Simulation summary

Calculations on rhombohedral Ge4TeSe3 in R3m, rhombohedral with DFT-LDA yield a bulk modulus B of 50 GPa. As measured, Ge4TeSe3 (alloy, P63mc) has a bulk modulus of 20 GPa (synchrotron powder XRD in a diamond anvil cell).